Computed values

formula & symmetry & system & theory & remark & result & lab value \\
\hline
LaScIn$_{2}$O$_{6}$ & No. 148 & - & DFT-HSE06 & - & bulk modulus 130 GPa & - \\
ZnMoN$_{2}$ & No. 186 & (10$\bar{1}$0)-plane biaxial strain: +3%, cell clamped out of plane & PET-MAD-S 1.6 (machine-learned potential) & - & ΔE vs. the undeformed cell 35.38 meV atom⁻¹; ⟨σ$_{∥}$⟩ (tension positive) 17.05 GPa & - \\
Hf$_{2}$SnSe$_{4}$Te$_{2}$ & No. 12 & - & optPBE-vdW & doubtful: the cell and its end members may not have kept one structure & ΔH$_{mix}$ relative to Hf$_{3}$Se$_{4}$Te$_{2}$ (C2/m) and Sn$_{3}$Se$_{4}$Te$_{2}$ (C2/m) 50.85 meV atom⁻¹ & - \\
BaPdAlSi2 & I4mm & - & OFR2 & - & cell volume per atom 20 Å^3/atom & - \\
Mg$_{2}$STe & No. 160 & - & PET-MAD-S 1.6 (machine-learned potential) & without LO-TO splitting & highest phonon wavenumber at q = 0 (without LO–TO splitting) 379 cm⁻¹ & - \\
AuAlSe$_{2}$ & No. 166 & in the unit cell of AuAlS$_{2}$ & DFT-HSE06 & - & calculated bandgap energy 1.5 eV & - \\
MoCoNi2Al2 & I4/mmm & - & DFT (LDA) & - & electronic DOS in a window of about ±0.4 eV centered on the Fermi energy 0.705 states/eV per atom; highest spin magnetic moment among all atomic sites 0.000 Bohr magnetons & - \\
Nb$_{6}$Pt$_{3}$CuNi$_{2}$ & No. 12 & 20 GPa & DFT-PBEsol & - & calculated bandgap energy 0.0 eV & - \\
Ga$_{2}$O$_{3}$ (gallium oxide) & No. 148 & - & DFT-r2SCAN & - & D$_{calc}$ 6.169 g cm⁻³; average nearest-neighbor distance 1.910 angstrom; unit cell dimension a 5.024 angstrom; c-axis length 13.85 angstrom; average nearest-neighbor distance at the 6-coordinate Ga site 2.008 angstrom & Ga2O3 (alpha, R-3c): density 6.44 g/cm³ \\
Ga$_{2}$AlP$_{2}$As & No. 164 & - & SG4 & - & cell volume per atom 17 Å^3/atom & - \\
InSe & C2/m & -1.5% uniaxial strain along [001] & HSE06+D3 & - & lowest Γ-point phonon frequency excluding acoustic modes (imaginary reported as negative) 66.24 cm⁻¹ & - \\
TaMoCo$_{2}$ & No. 65 & - & DFT-PBEsol & - & electronic DOS in a window of about ±0.2 eV centered on the Fermi energy 0.940 states/eV per atom; average v$_{F}$ 3.944 10⁵ m/s; polycrystalline shear modulus in the Voigt-Reuss-Hill approximation 83.69 GPa; E$_{Hill}$ 226.9 GPa; polycrystalline Poisson's ratio ν (Hill average) 0.355; v$_{L}$ (polycrystal) 5.451 km s⁻¹ & - \\
La$_{3}$Tl$_{3}$SeS$_{2}$Te$_{3}$ & No. 8 & - & DFT-PBEsol & - & bulk modulus 34 GPa & - \\
ZrS (zirconium monosulfide) & No. 189 & - & DFT (LDA) & - & electronic DOS in a window of about ±0.2 eV centered on the Fermi energy 0.327 states/eV per atom & - \\
NaScMnCl$_{6}$ & No. 149 & - & TASK & - & highest spin magnetic moment among all atomic sites 4.635 Bohr magnetons & - \\
thortveitite-type zinc pyrophosphate & - & - & DFT-HSE06 & - & calculated bandgap energy 5.9 eV & - \\
La$_{2}$NiCu$_{3}$ & No. 25 & - & DFT (LDA) & - & ΔE$_{f}$ -0.2 eV per atom & - \\
BaPt$_{2}$In & No. 166 & - & HSEsol+SOC & - & calculated bandgap energy 0.0 eV & - \\
MgTiZn & No. 129 & in the unit cell of MgHfZn & DFT-r2SCAN & - & average nearest-neighbor distance 2.811 angstrom; average nearest-neighbor distance at the 13-coordinate Ti site 2.972 angstrom & - \\
Sc$_{2}$GaN$_{3}$ & No. 139 & under biaxial strain of -1% in the (001) plane & DFT (LDA) & - & calculated direct gap E$_{g}$,dir 0.361 eV & - \\
TiNiGa & No. 189 & under biaxial strain of +1% in the (10$\bar{1}$0) plane & DFT-PBEsol & - & lowest Γ-point phonon frequency excluding acoustic modes (imaginary reported as negative) 128.3 cm⁻¹ & - \\
beta-cristobalite-type germanium dioxide & No. 122 & +2.4% [001] uniaxial strain & DFT-HSE06 & - & calculated bandgap energy 5.8 eV & unstrained GeO2 (rutile, P42/mnm): band gap 4.68 eV (10 K, optical absorption) \\
GaY$_{2}$Ag & No. 225 & in the unit cell of MgY$_{2}$Ag & AM05 & - & electronic DOS in a window of about ±0.2 eV centered on the Fermi energy 0.791 states/eV per atom; average v$_{F}$ 2.562 10⁵ m/s & - \\
CoNiSn$_{4}$ & No. 166 & - & r2SCAN+rVV10 & - & cell volume per atom 19 Å^3/atom & - \\